Calculated properties

Compound  Space group  Functional  Volume per atom [Å³ per atom]  experiment
LiLaScCd  F-43m  LDA  23.9  -
ordered Mg₀.₂Hg₀.₄Zn₀.₄Te  Imm2  LDA  31.0  -
TlAlNP  Pmc2₁  PBEsol  18.1  -
V5Ru  Cmmm  PBEsol  12.9  -
K₃AgO₂  Ibam  r2SCAN+D3(BJ)  19.8  K3AgO2 (P212121): volume 21.24 Å³/atom (diffraction)
Ti₄CuInN₂  P-6m2  optPBE-vdW  13.7  -
ThSi2-type YSi₂  I4₁/amd  optB88-vdW  19.4  YSi2 (P6/mmm): volume 17.71 Å³/atom (diffraction)
SrLiBi  P6₃/mmc  MACE-MPA-0+D3(BJ) (machine-learned potential)  27.8  -